Computed values

According to r2SCAN, B2 WMo has a G of 143 GPa and a Young's modulus E of 371 GPa. At the r2SCAN level, TiV₂O₆ (No. 136) shows a G of 116 GPa and a Young's modulus E of 302 GPa. According to r2SCAN+U, HfVO4 (P21/c) has a G of 71 GPa and a Young's modulus E of 178 GPa. At the r2SCAN+rVV10 level, Zr₂Se₃S₃ (No. 6) shows a G of 21 GPa and a Young's modulus E of 53 GPa. At the r2SCAN level, SrRh₃B₂ (No. 191) shows a G of 107 GPa and a Young's modulus E of 272 GPa. At the r2SCAN level, Ti2NbRe (Fm-3m) shows a G of 41 GPa and a Young's modulus E of 114 GPa. According to r2SCAN, Au₂SnSb (No. 123) has a G of 19 GPa and a Young's modulus E of 53 GPa. At the r2SCAN level, LaAsO (No. 11) shows a G of 35 GPa and a Young's modulus E of 91 GPa. At the r2SCAN level, SrMg₂InGaN₄ (No. 84) shows a G of 59 GPa and a Young's modulus E of 151 GPa. At the r2SCAN level, Ba₅SnBr₄ (No. 87) shows a G of 12 GPa and a Young's modulus E of 32 GPa. According to r2SCAN, Sc6ZrN7 (R-3) has a G of 173 GPa and a Young's modulus E of 411 GPa. According to r2SCAN, Ir₃B₂ (No. 167) has a G of 77 GPa and a Young's modulus E of 212 GPa. At the r2SCAN level, Sc₂PdB₃C₃Bi (No. 146) shows a G of 64 GPa and a Young's modulus E of 161 GPa. At the r2SCAN level, CoPd₂Ag (No. 187) shows a G of 49 GPa and a Young's modulus E of 133 GPa. At the r2SCAN+rVV10 level, CuScTe2 (P3m1) shows a G of 26 GPa and a Young's modulus E of 69 GPa. At the r2SCAN+rVV10 level, KGeSb (No. 62) shows a G of 5 GPa and a Young's modulus E of 13 GPa. According to r2SCAN, La₂BeO₄ (No. 62) has a G of 46 GPa and a Young's modulus E of 120 GPa. At the r2SCAN level, alpha-Ga2O3 (R-3c) shows a G of 104 GPa and a Young's modulus E of 271 GPa. In the lab, Ga2O3 (R-3c) shows a Young's modulus of 283.4 GPa (film, (0001) face, nanoindentation). In the lab, Ga2O3 (β, C2/m) shows a shear modulus of 88 GPa (single crystal). According to r2SCAN, MnFeIrSi (No. 129) has a G of 105 GPa and a Young's modulus E of 275 GPa. According to r2SCAN+U, Sr₄V₄O₁₁ (No. 6) has a G of 79 GPa and a Young's modulus E of 200 GPa. According to r2SCAN+rVV10, Y₂ZnGaSiAsO₂ (No. 160) has a G of 54 GPa and a Young's modulus E of 136 GPa. According to r2SCAN+rVV10, SrCa₃Al₂Ge₂O₁₂ (No. 6) has a G of 103 GPa and a Young's modulus E of 261 GPa. According to r2SCAN+rVV10, Sr₂LaO₃ (No. 12) has a G of 63 GPa and a Young's modulus E of 158 GPa. At the r2SCAN+rVV10 level, Cs3BaBi4O12 (Im-3m) shows a G of 86 GPa and a Young's modulus E of 206 GPa. According to r2SCAN+rVV10, In₂Ga₂GeSiAs₄ (No. 44) has a G of 41 GPa and a Young's modulus E of 102 GPa. At the r2SCAN level, Zn₂GeS₄ (No. 121) shows a G of 27 GPa and a Young's modulus E of 69 GPa. At the r2SCAN+rVV10 level, Cs₂NaNiPd₂RhTe₆ (No. 12) shows a G of 17 GPa and a Young's modulus E of 44 GPa. At the r2SCAN+rVV10 level, CsInSb4 (Pnma) shows a G of 14 GPa and a Young's modulus E of 35 GPa. According to r2SCAN+U, NaFePO₄ (sodium iron phosphate) (No. 33) has a G of 16 GPa and a Young's modulus E of 44 GPa. According to r2SCAN+rVV10, Ta2Ru4CdSn (P4/mmm) has a G of 123 GPa and a Young's modulus E of 317 GPa. At the r2SCAN+rVV10 level, Mg3CdTe4 (P-4m2) shows a G of 13 GPa and a Young's modulus E of 36 GPa. According to r2SCAN, Tm₅Pb₂Ge₂ (No. 64) has a G of 36 GPa and a Young's modulus E of 91 GPa.